Calculated properties

an AgTi₂(100) slab (I4/mmm) (d_slab = 4.4 Å) was studied in r2SCAN+D3(BJ), where its work function equals 3.70 eV.
The (101) surface of VCr4Al (P4/mmm) (10.9 Å film) was studied in r2SCAN (remark: doubtful), where its work function equals 3.95 eV.
A (0001) slab of ZnPt₆La₂ (thickness: approx. 12 Å, indexing: ordered cell) was studied in mBEEF (remark: doubtful), where its work function equals 5.03 eV.
Within PBEsol, a (010) slab of In₅Ag₂Sr (thickness: approx. 12 Å, indexing: ordered cell, substitution: Tl for outermost In) is found to have a work function of 3.82 eV.
As measured, TiPt3 (Pm-3m) has a work function of 5.02 eV (single crystal, (111) face, ultraviolet photoelectron spectroscopy). Within optB88-vdW, the (0001) surface of D024 TiPt3 (P63/mmc) (4.5 Å film) is found to have a work function of 5.70 eV.
Within HSE06, a RuTa₄(110) slab (I4/m) (d_slab = 10.2 Å) is found to have a work function of 4.06 eV.
A (110) slab of CoRu₂Sc₃ (≈9-Å-thick layer, film plane {110} in the underlying cubic frame, outermost Co exchanged for Mg) was studied in r2SCAN, where its work function equals 4.09 eV.
Within PBEsol, the (010) surface of ZrPdIn2 (Cmcm) (10.4 Å film) is found to have a work function of 3.96 eV.
Within r2SCAN, a RhMg₂Sr(001) slab (Cmcm) (d_slab = 8.0 Å) is found to have a work function of 3.46 eV.
A (101) film of SrNi2Ga2 (about 12 Å thick (on the ordered crystal's own axes)) was studied in HSE06, where its work function equals 4.11 eV.
a Zr₄N₅(100) slab (I4/m) (d_slab = 10.8 Å) was studied in r2SCAN, where its work function equals 2.26 eV.
Within r2SCAN, a neutral F vacancy in a sheet of Ti2CF2 (45-atom cell) (remark: doubtful) is found to have a work function of 4.46 eV.
Within HISS, a (100) film of CaIrP (about 8 Å thick (on the ordered crystal's own axes), with Sr for the outermost Ca) is found to have a work function of 3.32 eV.
Within r2SCAN, an Al₄NiPtRu₂(110) slab (P4mm) (d_slab = 4.3 Å) is found to have a work function of 4.87 eV.
Within PBEsol, a (110) slab of Ru₃MoSi₂ (thickness: approx. 8 Å, indexing: ordered cell, substitution: Pt for outermost Ru) is found to have a work function of 4.75 eV.
The (10-10) surface of CaCu2Ge (P63/mmc) (10.7 Å film) was studied in HSE06, where its work function equals 3.25 eV.
an ordered YP₀.₈Sb₀.₂(11-20) slab (R-3m) (d_slab = 6.0 Å) was studied in rev-vdW-DF2, where its work function equals 4.03 eV.
Within MVS, an Au₆RuHf₂(001) slab (C2/m) (d_slab = 6.2 Å) is found to have a work function of 4.58 eV.
Within PBEsol, an Au₅Y₄La(110) slab (P4/mmm) (d_slab = 5.0 Å) is found to have a work function of 3.18 eV.
The (100) surface of K2NaCdF6 (I4/m) (12.0 Å film) was studied in PBEsol, where its work function equals 7.69 eV.
a GaPd₂Mg(110) slab (Fm-3m) (d_slab = 8.7 Å) was studied in r2SCAN-L, where its work function equals 4.41 eV.
Within r2SCAN, an ordered Ta₀.₅Nb₀.₅W₂(11-20) slab (P-3m1) (d_slab = 9.0 Å) is found to have a work function of 4.67 eV.
Within r2SCAN, a (0001) film of Ir (about 13 Å thick, with Pd for the outermost Ir) is found to have a work function of 4.96 eV.
Within optPBE-vdW, a (100) slab of Sn₂InPdBa (thickness: approx. 10 Å, indexing: ordered cell, substitution: Cd for outermost In) is found to have a work function of 3.76 eV.
Within r2SCAN, a Zn₂AgSc₄Mg(11-20) slab (R-3m) (d_slab = 7.2 Å) is found to have a work function of 3.91 eV.
Within PBEsol, an Ir₅WTi₆(010) slab (Cmmm) (d_slab = 6.4 Å) is found to have a work function of 4.54 eV.
Within HSE06, the (110) surface of PdAu4Ag4 (I4/mmm) (12.2 Å film) is found to have a work function of 4.49 eV.
Within HISS, an AgNiLaSi₂(100) slab (P4/nmm) (d_slab = 4.2 Å) (remark: doubtful) is found to have a work function of 2.96 eV.
a GaCoRuTa(110) slab (F-43m) (d_slab = 4.3 Å) was studied in PBEsol, where its work function equals 4.56 eV.
a SnNiLa₃(10-10) slab (P6₃/mmc) (d_slab = 19.2 Å) was studied in v2-sregTM, where its work function equals 3.11 eV.
Within WC, a PtRh₂(100) slab (I4/mmm) (d_slab = 8.1 Å) is found to have a work function of 4.67 eV.
a Fe₅V₄Nb(110) slab (P4/mmm) (d_slab = 7.9 Å) was studied in PBEsol, where its work function equals 4.61 eV.